{"formula": "LaYSeS", "sg": "R3m", "xc": "HSE12s", "computed band gap [eV]": 0.00}
{"formula": "Cs3P", "sg": "P6/mmm, no. 191", "xc": "HSE06", "computed band gap [eV]": 0.00}
{"formula": "KLiZnS2", "sg": "I-4m2", "xc": "HSE06", "computed band gap [eV]": 3.70}
{"formula": "L12 InNi3", "lab value": "InNi3 (P63/mmc): band gap 0 eV (a metal, no gap)", "xc": "PBEsol+DMFT", "computed band gap [eV]": 0.00}